With HSE06@PBE, we obtain for Ag1 Cl6 Ga1 K2 (Fm-3m) ((111) biaxial strain, ε<sub>∥</sub> = -1.5%, ε<sub>⊥</sub> = 0) a theoretical lowest direct band-gap energy E<sub>dir</sub> of 2.013 eV.

Calculations on WMo3C4 (P63/mmc) (-1.2% biaxial strain in the (0001) plane) with DFT-r2SCAN yield a strain perpendicular to the (0001) plane of 0.648 %.

Calculations on TaAs (P-6m2) with PET-MAD-S 1.6 (machine-learned potential) (remark: without LO-TO splitting) yield a highest optical phonon frequency at Γ of 253 cm^-1. Experimentally, TaAs (non-centrosymmetric body-centred tetragonal, I41md) has a highest zone-centre phonon of 260.9 cm⁻¹ (single crystal, 300 K, polarized Raman scattering).

With DFT-r2SCAN, we obtain for Mg3 Se4 Zn1 (P-43m) (at the lattice parameters of ZnCd<sub>3</sub>Se<sub>4</sub>) an electron effective mass m* of 0.19 m_0.

Calculations on Al4 As3 In2 Sb3 (Cm) with MACE-MPA-0 (machine-learned potential) yield a Debye temperature (elastic) of 252.5 K.

Calculations on Lu2 Ni12 P7 (P-6) (+4.5% (0001) biaxial strain) with DFT-PBEsol yield a mean atomic volume of 12.3 A^3/atom.

With DFT-PBEsol, we obtain for CoNiF4 (Cmmm) (+3.6% biaxial strain in the (001) plane, other dimensions held) a largest single-site spin moment (m<sub>max</sub>) of 2.607 μ_B.

With MACE-MPA-0 (machine-learned potential), we obtain for Al1 As7 In6 (Cm) (under uniaxial strain of -0.8% in the [100] direction) a mean atomic volume of 28.6 A^3/atom.